DFT results

- ordered Zr$_{0.5}$Ti$_{0.5}$Ge [#166], -0.8% uniaxial strain along [0001]: revTPSS near-Fermi-level density of states (DOS, window half-width ≈ 0.2 eV) 0.254 states/eV per atom
- MnFePt$_{2}$ [#119], -1% uniaxial strain along [001]: DFT-PBE near-Fermi-level density of states (DOS, window half-width ≈ 0.2 eV) 0.707 states/eV per atom, average band velocity magnitude at E$_{F}$ 3.165 10⁵ m/s, spin polarization near E$_{F}$ 54.63 %, largest atomic spin magnetic moment 3.508 μ_B, strain energy 0.774 meV/atom, axial stress under uniaxial loading (tensile positive) -1.610 GPa
- La$_{2}$RuAlO$_{6}$ [#123], at 3 GPa: DFT-PBE near-Fermi-level density of states (DOS, window half-width ≈ 0.2 eV) 0.352 states/eV per atom, largest atomic spin magnetic moment 0.000 μ_B
- HfIr3 [Pm-3m]: DFT-PBE near-Fermi-level density of states (DOS, window half-width ≈ 0.2 eV) 0.723 states/eV per atom, average band velocity magnitude at E$_{F}$ 4.797 10⁵ m/s
- Sr3Ni2O5 [Immm], -1.2% biaxial strain in the (100) plane: vdW-DF2 (remark: doubtful) near-Fermi-level density of states (DOS, window half-width ≈ 0.2 eV) 0.437 states/eV per atom, spin polarization near E$_{F}$ -55.37 %
- NbSn$_{2}$O$_{6}$ [#164], on the lattice of NbTi2O6: DFT-PBE near-Fermi-level density of states (DOS, window half-width ≈ 0.2 eV) 0.404 states/eV per atom
- B2 W$_{0.5}$Mo$_{0.5}$, -4.5% uniaxial strain along [111], other dimensions held: DFT-r2SCAN near-Fermi-level density of states (DOS, window half-width ≈ 0.2 eV) 0.466 states/eV per atom, strain energy 54.79 meV/atom, axial stress under uniaxial loading (tensile positive) -26.27 GPa
- C40 VSi$_{2}$, +3% biaxial strain in the (0001) plane: DFT-PBEsol near-Fermi-level density of states (DOS, window half-width ≈ 0.2 eV) 0.554 states/eV per atom, strain energy 27.40 meV/atom, half-trace of the in-plane stress tensor (compression negative) 11.09 GPa
- face-centered cubic Co: r2SCAN+rVV10 near-Fermi-level density of states (DOS, window half-width ≈ 0.2 eV) 0.647 states/eV per atom, average band velocity magnitude at E$_{F}$ 5.377 10⁵ m/s, spin polarization near E$_{F}$ -61.32 %, G$_{H}$ 112.1 GPa, E$_{VRH}$ 288.1 GPa, elastic tensor component C$_{11}$ 297.8 GPa; vs experiment: Young's modulus = 199.7 GPa (β (fcc), 298 K), C11 = 225 GPa (298 K); Co (P63/mmc): shear modulus = 76.532 GPa
- NaGa4 [I4/mmm]: DFT (LDA) near-Fermi-level density of states (DOS, window half-width ≈ 0.2 eV) 0.192 states/eV per atom
- TaWCo$_{6}$ [#187]: DFT-PBEsol near-Fermi-level density of states (DOS, window half-width ≈ 0.2 eV) 0.984 states/eV per atom, largest atomic spin magnetic moment 0.009 μ_B
- ordered Sn$_{0.25}$Ge$_{0.625}$Si$_{0.125}$ [#160]: PW91 (remark: doubtful) near-Fermi-level density of states (DOS, window half-width ≈ 0.2 eV) 0.060 states/eV per atom
- Cu$_{3}$Sn [#225], on the lattice of Ge3Sn: WC near-Fermi-level density of states (DOS, window half-width ≈ 0.2 eV) 0.319 states/eV per atom, average band velocity magnitude at E$_{F}$ 8.721 10⁵ m/s
- Sr$_{2}$Hf$_{2}$SiCl$_{5}$ [#71], +0.5% biaxial strain in the (010) plane: DFT-PBEsol (remark: doubtful) near-Fermi-level density of states (DOS, window half-width ≈ 0.2 eV) 0.244 states/eV per atom
- ordered Al$_{0.5}$In$_{0.5}$P [#123]: rVV10 near-Fermi-level density of states (DOS, window half-width ≈ 0.2 eV) 0.542 states/eV per atom
- GeTa$_{3}$C$_{3}$Sn [#160]: DFT-PBEsol near-Fermi-level density of states (DOS, window half-width ≈ 0.2 eV) 0.518 states/eV per atom